Benchmark for C15 LuIr2

Band gap. Calculations give 0.00 eV with HSE06, 0.00 eV with PBEsol, 0.00 eV with MS2, 0.00 eV with r²SCAN, 0.00 eV with PBE, 0.00 eV with WC and 0.00 eV with rMS-RPBEl. Measurements give 0 eV (a metal, no gap).

Superconducting temperature. Calculations give 0.34 K with r2SCAN, by McMillan's formula, 0.3 K with r²SCAN, 1.4 K with PBEsol with spin–orbit coupling, 1.5 K with PBEsol with spin–orbit coupling, by McMillan's formula, 1.5 K with PBEsol with spin–orbit coupling, by Allen and Dynes formula and 0.35 K with r2SCAN, by Allen and Dynes formula. Experiment gives 2.47 K (C15).

Volume. Calculations give 17.32 Å³/atom with r²SCAN, 16.7 Å³/atom with LDA, 17.28 Å³/atom with HSE06, 17.68 Å³/atom with PBE, 17.29 Å³/atom with PBE0, 17.19 Å³/atom with rMS-RPBEl, 17.86 Å³/atom with BEEF-vdW, 18.16 Å³/atom with rVV10, 17.05 Å³/atom with MS2, 17.75 Å³/atom with LAK, 17.12 Å³/atom with r2SCAN+D3, 17.36 Å³/atom with optB86b-vdW, 17.06 Å³/atom with PBEsol and 17.4 Å³/atom with rev-vdW-DF2. Measurements give 17.30 Å³/atom (diffraction), 17.25 Å³/atom (diffraction) and 17.18 Å³/atom (diffraction).

Lattice constant a. Calculations give 7.425 Å with PBEsol, 7.459 Å with PBE0, 7.43 Å with r2SCAN0, 7.559 Å with RPBE, 7.451 Å with r2SCANh, 7.4 Å with SCAN, 7.524 Å with LAK, 7.373 Å with LDA, 7.439 Å with vdW-DF-cx, 7.463 Å with r²SCAN, 7.546 Å with revPBE, 7.457 Å with HSE06, 7.555 Å with B3LYP and 7.514 Å with PBE. In the lab it is 7.443 Å (C15) and 7.46 Å (diffraction).